DFT results

## h-FeLuO3 [P6_3cm, No. 185]
RPBE results
density of electronic states g(E) within roughly 0.4 eV on either side of the Fermi level: 0.416 states/eV per atom
electron spin polarization in an energy window around E_F: 4.95 %
maximum spin magnetic moment on a single atom: 3.759 μ_B
lab value: ordered moment = 2.84 μB (for Fe, 6 K, neutron diffraction)

## tantalum niobium nitride (TaNb5N6) [Cm, No. 8]
LDA results
density of electronic states g(E) within roughly 0.4 eV on either side of the Fermi level: 0.211 states/eV per atom

## La2CdMoO6 [R-3], -3% biaxial strain in the (0001) plane
PBEsol results
perpendicular strain ε_⊥ along the (0001) normal: 3.644 %

## TiTaS4 [P-3m1]
rev-vdW-DF2 results
density of electronic states g(E) within roughly 0.2 eV on either side of the Fermi level: 0.370 states/eV per atom
G_H: 34.66 GPa
Young's modulus (Voigt–Reuss–Hill average): 83.42 GPa
c11: 163.3 GPa
c12: 33.76 GPa
c13: 11.35 GPa